Mn5FeCo6 (space group Cmmm); DFT-r2SCAN; largest local moment: 3.18 μB; magnetization: 2.27 T
ZrV3O9 (space group C2); r2SCAN+U (remark: the magnetic order is undecided); total magnetic moment per atom: 0.08 Bohr magnetons per atom
intermetallic Ca₃Sn (space group No. 221); DFT-r2SCAN; modulus of rigidity: 31 GPa; Young's modulus (Y): 70 GPa
ZnAlSbTe (space group No. 25); GW (G0W0 from HSE06); calculated E_gap: 1.72 eV
TiGeSi (space group C2/c); DFT-r2SCAN; modulus of rigidity: 105 GPa; Young's modulus (Y): 251 GPa
Mn3Ga (space group I4/mmm); DFT-r2SCAN; largest local moment: 3.80 μB; magnetization: 0.70 T; magnitude of the spin polarization at the Fermi level: 1 %; energy of the lowest non-ferromagnetic order relative to the ferromagnetic state: -138 meV per magnetic atom [observed: ordered moment = 3 μB (powder, for Mn, neutron diffraction), saturation magnetisation = 0.23 T (D0_22, 298 K)]
Ga₃AlP₄ (gallium aluminum phosphide) (space group No. 121); HSE06, with r2SCAN's spin-orbit correction; calculated band gap Eg in the photovoltaic cell: 2.27 eV
platinum cobaltate delafossite; r2SCAN+rVV10; average volume per atom: 10.1 Å³/atom
intermetallic Mg₄Rh₃Ag (space group No. 166); DFT-r2SCAN; compression modulus: 113 GPa
MoAlB MAB phase; DFT-r2SCAN; total magnetic moment per atom: 0.00 Bohr magnetons per atom
CuMo₂O₇ (copper molybdenum oxide) (space group No. 13); r2SCAN+U+rVV10; ρ: 4.12 g/cc; E_hull (compound itself excluded from the hull): 88 meV per atom
intermetallic TiAu₂ (space group No. 139); DFT-r2SCAN; largest local moment: 0.65 μB; magnetization: 0.00 T; magnitude of the spin polarization at the Fermi level: 0.00 %; energy of the lowest non-ferromagnetic order relative to the ferromagnetic state: -18 meV per magnetic atom
Sc₃N₂ (scandium nitride) (space group No. 166); DFT-r2SCAN; average volume per atom: 14.2 Å³/atom
Fe₆CoGe (iron cobalt germanide) (space group No. 160); DFT-r2SCAN; formation energy per atom: -0.08 eV/atom
Ba(N3)Cl (space group P21/m); DFT-r2SCAN; compression modulus: 39 GPa
intermetallic Fe₃CoGa (space group No. 166); DFT-r2SCAN; modulus of rigidity: 75 GPa; Young's modulus (Y): 195 GPa